We ran DFT-PBEsol on Fe6BeGa (P4/mmm) and found that its density is 7.99 g cm⁻³, its decomposition energy (negative if stable) is 65 meV/atom and its density of states at the Fermi energy is 0.92 per eV per atom. When In2MoO6 (C2/c) is calculated with DFT-r2SCAN, the cell volume per atom is 12 A^3/atom. We ran r2SCAN+rVV10 on In$_2$SnO$_5$ (P1) and found that its cell volume per atom is 12 A^3/atom. In experiments on Nb5Si3 (I4/mcm), the volume is 15.91 Å³/atom (diffraction). We ran DFT-r2SCAN on Nb$_5$Si$_3$ (I4/mcm) and found that its cell volume per atom is 16 A^3/atom. When SrTa$_3$Au (Pmma) is calculated with DFT-r2SCAN, the formation enthalpy is -0.3 eV atom⁻¹. We ran DFT-r2SCAN on Mn$_3$In$_5$O$_{12}$ (P-6m2) and found that its formation enthalpy is -1.9 eV atom⁻¹. Experiment gives CoO (Fm-3m) an ordered moment of 3.8 μB (for Co, bulk). We ran DFT-r2SCAN on zinc-blende CoO (F-43m) and found that its largest atom-resolved magnetic moment is 2.28 μB, its μ$_{0M}$ is 0.00 T and its energy by which FM order is favored over the best competing order is -140 meV per magnetic atom. We ran DFT-r2SCAN on RhRu$_2$O$_6$ (Pnnm) and found that its net spin moment is 0.0 Bohr magnetons per atom. When Er$_2$LuC$_2$ (I4$_1$/amd) is calculated with DFT-r2SCAN (remark: 4f moments left out), the net spin moment is 0.0 Bohr magnetons per atom. We ran r2SCAN+rVV10 on the (110) surface of MoCr2Mn2 (I4/mmm) and found that its E$_{surf}$ is 2.5 J/m2. We ran DFT-r2SCAN on the (001) surface of MgBe$_8$C$_3$N$_2$ (I-4m2) and found that its E$_{vac}$ − E$_F$ is 2.9 eV. When Ag2Zn3SiAs4 (P-1) is calculated with r2SCAN+rVV10, the density is 5.99 g cm⁻³, the atomization energy per atom is 2.95 eV atom⁻¹ and the density of states at the Fermi energy is 0.298 per eV per atom. We ran DFT-r2SCAN on Li$_7$NiPd$_{12}$B$_4$ (R3) and found that its cell volume per atom is 13 A^3/atom. When HfSn$_3$ (Pm-3m) is calculated with DFT-r2SCAN, the density is 9.32 g cm⁻³, the decomposition energy (negative if stable) is 348 meV/atom, the atomization energy per atom is 3.89 eV atom⁻¹ and the density of states at the Fermi energy is 0.68 per eV per atom. When Sc$_3$Co$_3$SnGe$_2$ (P-62m) is calculated with DFT-r2SCAN, the cell volume per atom is 16 A^3/atom. When WMo$_2$N$_6$ (P3m1) is calculated with DFT-r2SCAN, the shear modulus G is 225 GPa and the E-modulus is 558 GPa. When MgHfN$_2$ (I4$_1$/amd) is calculated with DFT-r2SCAN, the formation enthalpy is -1.7 eV atom⁻¹. We ran r2SCAN+rVV10 on CuC$_5$ (R-3m) and found that its cell volume per atom is 10 A^3/atom. We ran DFT-r2SCAN on MnNiP (P-62m) and found that its cell volume per atom is 12 A^3/atom. When orthorhombic TlFeO(CO3) (No. 57) is calculated with r2SCAN+U, the cell volume per atom is 15 A^3/atom. When MgAlSiN$_3$ (Cc) is calculated with G₀W₀@r2SCAN, the calculated G0W0+SOC direct band gap is 6.59 eV and the calculated difference between the direct and fundamental band gaps (G0W0+SOC) is 0.30 eV. We ran r2SCAN+rVV10 on B14Se5 (P21/m) and found that its shear modulus G is 63 GPa and its E-modulus is 153 GPa. When BaHfTe2 (R-3) is calculated with DFT-r2SCAN, the largest atom-resolved magnetic moment is 0.28 μB, the μ$_{0M}$ is 0.03 T and the energy by which FM order is favored over the best competing order is 6 meV per magnetic atom. We ran DFT-r2SCAN on Cs4AgBiTe (R3m) and found that its net spin moment is 0.0 Bohr magnetons per atom. We ran DFT-r2SCAN on Sr$_2$TeO$_5$ (Pnma) and found that its net spin moment is 0.0 Bohr magnetons per atom. We ran DFT-r2SCAN on the (30-1) surface of Ca3La12Ni5N15 (P2) and found that its E$_{vac}$ − E$_F$ is 2.3 eV. We ran DFT-r2SCAN on FePdSi (Pnma) and found that its density is 8.09 g cm⁻³, its decomposition energy (negative if stable) is 113 meV/atom, its atomization energy per atom is 4.82 eV atom⁻¹ and its density of states at the Fermi energy is 0.19 per eV per atom. We ran r2SCAN+rVV10 on chalcopyrite LiInSe$_2$ and found that its net spin moment is 0.0 Bohr magnetons per atom. When AuScGeO5 (P212121) is calculated with r2SCAN+rVV10, the density is 7.27 g cm⁻³, the decomposition energy (negative if stable) is 14 meV/atom and the atomization energy per atom is 5.29 eV atom⁻¹. When Rh(NO2)3 (R-3) is calculated with r2SCANh, the calculated minimum direct band gap is 3.18 eV, the density is 3.52 g cm⁻³ and the decomposition energy (negative if stable) is 26 meV/atom. When YThFe$_2$B$_2$ (P4mm) is calculated with DFT-r2SCAN, the formation enthalpy is -0.3 eV atom⁻¹. We ran r2SCAN+rVV10 on the (103) surface of Be4As2S (P42/nmc) and found that its E$_{surf}$ is 0.8 J/m2.